DFT results

## ordered InSe0.5S0.5 (P-1, triclinic)
DFT-LDA results
remark: doubtful: it includes the strain energy of another functional's geometry
formation energy: -0.53 eV/atom

## BaSrHf2O6 (P4/mmm, tetragonal), -2.4% [110] uniaxial strain
DFT (PBEsol) results
electron effective mass: 0.46 m_e

## TaNbP2 (Pmm2), -1% biaxial strain in the (010) plane
DFT (PBEsol) results
volume: 15.3 Å³/atom

## Pb2CGe (P-4m2)
DFT (PBE) results
density of states within about 0.2 eV of the Fermi level: 0.363 states/eV per atom
mean Fermi velocity: 4.097 10⁵ m/s

## BaSnNb2O6 (P4/mmm, tetragonal)
vdW-DF-C09 results
volume: 13.4 Å³/atom

## MoAlGe (P3_212, trigonal), (0001) biaxial strain, ε = -1.2%
DFT-LDA results
calculated band gap: 0.00 eV

## RuCoNi2Si8 (Cm, monoclinic), +2% [100] uniaxial strain
SevenNet-0 (machine-learned potential) results
volume: 13.7 Å³/atom

## MoSSe, atomically thin sheet, uniaxial strain εyy = +1.5%, y in-plane and ⊥ shortest lattice vector
HSE06@PBE results
remark: doubtful
ionization potential: 6.20 eV

## bismuth indate (R32, rhombohedral), +1.5% shear deformation between [1-100] and [11-20]
DFT-LDA results
calculated smallest direct gap: 1.658 eV

## Ta5Cr3Al2C6 (P3m1, trigonal), (0001) biaxial strain, ε = +1.5%
DFT (PBE) results
remark: doubtful
density of states within about 0.4 eV of the Fermi level: 0.466 states/eV per atom
spin polarisation near the Fermi level: 36.39 %
largest spin moment on one atom: 1.844 μB
energy relative to the unstrained cell: 5.981 meV/atom

## LaCrGe3 (P6_3/mmc, hexagonal)
DFT (PBE) results
lattice constant a: 6.208 Å
lattice constant c: 5.759 Å
density: 7.062 g/cm³
mean distance to the nearest neighbour: 2.633 Å
expt.: a = 6.198, c = 5.765 Å (polycrystal, 295 K, powder X-ray diffraction)

## FePt2Co (Pmmm, orthorhombic)
PET-OMat-S (machine-learned potential) results
formation energy: -0.17 eV/atom

## GaB3N3Sb (Cm, monoclinic)
PBE+D3(BJ) results
mean distance from the Sb site to its 3 nearest neighbours: 2.352 Å

## Ni3Au (Pm-3m, cubic)
r2SCAN meta-GGA results
magnetic moment: 0.54 μB/atom
expt.: Ni0.75Au0.25 (alloy, Fm-3m): saturation moment per atom 0.32 μB (quenched solid solution, from saturation magnetisation extrapolated to 0 K)

## ordered Hf0.4Ti0.6N (R-3m, rhombohedral)
DFT (PBEsol) results
density of states within about 0.2 eV of the Fermi level: 0.372 states/eV per atom

## Pb3HfTi2O9 (P-3m1, trigonal)
mBJ results
hole mass (harmonic mean over directions): 0.585 m_e

## Cd3MgSe2Te2 (P3m1, trigonal)
SevenNet-l3i5+D3(BJ) (machine-learned potential) results
bulk modulus: 43 GPa

## B5P2As2Sb (I-4m2, tetragonal)
DFT (PBEsol) results
density: 4.749 g/cm³
mean distance to the nearest neighbour: 2.042 Å
lattice constant a: 3.367 Å
lattice constant c: 23.91 Å
mean distance from the B site to its 4 nearest neighbours: 2.067 Å

## Ta2NbN3 (Imm2, orthorhombic), ε = -2.25% along [010], all other strain components zero
DFT (PBEsol) results
mean distance to the nearest neighbour: 2.192 Å
shortest distance from N to its first shell of neighbours: 2.187 Å
longest distance from N to its first shell of neighbours: 2.204 Å

## TiW4 (C2/m)
DFT (PBE) results
volume: 16.1 Å³/atom

## LaFe5Sn (P6_3/mmc, hexagonal)
DFT (PBE) results
magnetic moment: 1.49 μB/atom

## Rb2PtC2 (P-3m1), on the lattice of Cs2PtC2
DFT (PBEsol) results
electron effective mass: 0.28 m_e

## Hf2N2Se (P-3m1), on the lattice of Hf2N2S
DFT-LDA results
calculated smallest direct gap: 1.691 eV

## tungsten telluride, atomically thin sheet, in-plane εxx = εyy = -0.5%
DFT (PBEsol) results
energy relative to the unstrained cell: 0.752 meV/atom
mean in-plane stress, positive in tension: -0.583 N/m

## Sb2S2Te (I4_1md, tetragonal)
MACE-MPA-0+D3(BJ) (machine-learned potential) results
remark: doubtful: it relaxed to a cell whose proportions differ from the given one's by over 8%
lowest optical phonon at the zone centre (negative if imaginary): -37.64 cm⁻¹

## ordered MoS1.5Se0.5 (Imm2, orthorhombic), (001) biaxial strain, ε = +1.5%
PBE+D3(BJ) results
volume: 18.4 Å³/atom

## h-BN (P63/mmc), -0.75% biaxial strain in the (0001) plane
DFT-LDA results
volume: 8.6 Å³/atom
expt.: unstrained BN (P63/mmc): volume 9.04 Å³/atom (diffraction)

## nickel(II) oxide (Fm-3m, cubic)
rVV10 results
remark: not the ground state
formation energy: -0.70 eV/atom
expt.: formation enthalpy -240 kJ/mol (rock salt)

## rutile titania, +1.5% shear deformation between [100] and [001]
DFT-LDA results
energy relative to the unstrained cell: 0.878 meV/atom
shear stress: 1.855 GPa

## Nb3VO8 (Cmmm), -3% uniaxial strain along [010]
r2SCAN meta-GGA results
remark: not the ground state
longest distance from O to its first shell of neighbours: 2.083 Å
mean transverse strain: 0.645 %

## ordered CsCl0.8I0.2 (P4/mmm, tetragonal)
DFT (PBE) results
shear modulus (Hill average): 4.36 GPa
Young's modulus (Hill average): 11.31 GPa
elastic constant C11: 16.11 GPa
elastic constant C12: 6.58 GPa
elastic constant C13: 3.70 GPa

## SnC7 (P-43m, cubic)
GW (G₀W₀@PBEsol) results
calculated smallest direct gap: 2.387 eV